Computed values

r²SCAN+U gives SnPa2CoO8 (Cmmm) an average volume of cobalt atoms by Bader partitioning of 10.7 Å3, an average volume of protactinium atoms by Bader partitioning of 15.7 Å3, an average volume of tin atoms by Bader partitioning of 10.2 Å3 and an average volume of oxygen atoms by Bader partitioning of 13.8 Å3. r2SCAN meta-GGA predicts that Pt3Pd4P2 (P-1) has a Pd 4d projected DOS at the Fermi level (states/eV per Pd atom) of 0.35, a Pt 5d projected DOS at the Fermi level (states/eV per Pt atom) of 0.43 and a P 3p projected DOS at the Fermi level (states/eV per P atom) of 0.39. In experiments on Nb2Mn4O9 (P-3c1), the bulk modulus is 145.9 GPa (powder, high-pressure synchrotron XRD). r²SCAN+U gives Nb2Mn4O9 (P-3c1) a band gap pressure coefficient of -26.3 meV/GPa, a theoretical change in band gap per unit volumetric strain of 4.06 eV, a theoretical hydrostatic deformation potential of the lowest direct gap (dE/d ln V) of 4.06 eV, a logarithmic derivative of the magnetic moment with respect to volume of 0.13 and a bulk modulus −V(∂P/∂V) of 154 GPa. r2SCAN meta-GGA gives GaPd3Mg6 (Cmc21) a DOS at the Fermi level of 0.29 per eV per atom. r²SCAN+U predicts that MnCu5F12 (C2/m) has a VB1–VB2 splitting in the spin channel of the VBM of 0.32 eV. r2SCAN meta-GGA gives Yb3Pd4 (R-3) an abs(m_spin) on Yb (SOC) of 0.27 μ_B and a net spin magnetisation including spin-orbit coupling of 0.79 μB per formula unit. r2SCAN meta-GGA predicts that CuNbGe (I4/mmm) has an unscreened free-carrier plasma energy ħω_p of 3.16 eV, an unscreened plasma energy (minimum over polarisation directions) of 2.86 eV, a position of the lowest plasmon resonance of 18.97 eV, a solar absorptance at zero transmittance of 45 %, a daylight transmission at 10 nm thickness of 24 % and a spectral extent of optical hyperbolicity of 0.00 eV. r²SCAN+U gives UYO4 (R-3m) a net magnetic moment μ of 0.00 Bohr magnetons per atom. r²SCAN+U shifted to the HSE06 gap predicts that PtNiBa2O6 (P-3m1) has a zero-frequency electronic refractive index of 2.31, a high-frequency dielectric constant of 5.34, a refractive index at 589 nm of 2.50, a Δn(λ → ∞) of 0.273, a birefringence at a wavelength of 589 nm of 0.276 and an E_onset (direct absorption, α = 1/μm) of 2.53 eV. r2SCAN meta-GGA gives AlAg2F6 (P21/c) a number of 4d electrons per silver atom in filled states of 9.6, a band center ε_4d − EF of occupied Ag states of -1.70 eV, a number of 3p electrons per aluminum atom in filled states of 0.5, a band center ε_3p − EF of occupied Al states of -5.15 eV, a number of 2p electrons per fluorine atom in filled states of 5.7 and a band center ε_2p − EF of occupied F states of -4.02 eV. r²SCAN+rVV10 gives Sr2Cu (C2/m) a Drude plasma frequency of 2.81 eV, a √⟨v_F²⟩ of 4.26 ×10⁵ m/s, a resistivity–mean free path product (ρλ) of 28.6 ×10⁻¹⁶ Ω m², a lowest free-carrier plasma energy of 2.65 eV, a max. plasma freq. of 3.10 eV and a best-axis ρλ of 24.7 ×10⁻¹⁶ Ω m². r2SCAN meta-GGA predicts that BiMg14Ca (Amm2) has a volume of 23.9 Å³/atom. r2SCAN meta-GGA gives Ti3VZn2 (P4/mmm) a theoretical band-gap energy of 0.00 eV. HSE06 hybrid DFT predicts that NiTlRb2F6 (R-3) has a largest magnitude of the magnetisation integrated over one Ni-centred atomic sphere of 1.72 μ_B. r2SCAN meta-GGA gives IrLiNa2H6 (P-3m1) an in-plane (ab) hole effective mass of 11 mₑ and a mh* (∥ c) of 21 mₑ. r2SCAN meta-GGA gives YbNi2Ge2 (I4/mmm) a number of 5d electrons per ytterbium atom in filled states of 2.0, a band center ε_5d − EF of occupied Yb states of -4.26 eV, a number of 4f electrons per ytterbium atom in filled states of 13.7, a band center ε_4f − EF of occupied Yb states of -0.34 eV, a number of 3d electrons per nickel atom in filled states of 8.9 and a band center ε_3d − EF of occupied Ni states of -2.14 eV.